Calculated properties

## trigonal AlGaCu2O4 (P-3m1)
HSE06 hybrid DFT results
theoretical band gap: 2.89 eV
measured: CuAl0.5Ga0.5O2 (alloy, R-3m): band gap = 2.84 eV (optical absorption)